According to r²SCAN, Cs₃NiCoO₅ (P3m1, No. 156) (remark: the magnetic order is undecided) has a highest magnetic moment on any atom of 2.72 μB and a net magnetization of 0.10 T.
According to r2SCAN+rVV10, RbAg₅S₃ (P4/nbm, No. 125) has an average volume per atom of 20.5 A^3/atom. As measured, RbAg5S3 (P-6) has a volume of 23.11 Å³/atom (diffraction).
According to r2SCAN+rVV10, IO₃ (C2/m, No. 12) has a ΔEf of -0.13 eV atom⁻¹.
At the r²SCAN level, Mg₃Mn₃Fe₁₀As₈ (P4mm, No. 99) shows an average volume per atom of 15.2 A^3/atom.
According to r2SCAN+U, MnClF2 (P4/mbm) has a density of 3.09 g cm⁻³, an energy above the convex hull of competing phases of 71 meV/atom and a Fermi-level density of states of 0.15 per eV per atom.
According to r²SCAN, Pd₂AuSn₆ (Immm, No. 71) has an incompressibility of 85 GPa.
According to r²SCAN, ThPdPb (P6̄2m, No. 189) has a density of 12.28 g cm⁻³, an energy above the convex hull of competing phases of 154 meV/atom, a cohesive energy Ec of 4.95 eV atom⁻¹ and a Fermi-level density of states of 0.51 per eV per atom.
At the r²SCAN level, LaYIr₄ (R3̄m, No. 166) shows an incompressibility of 199 GPa.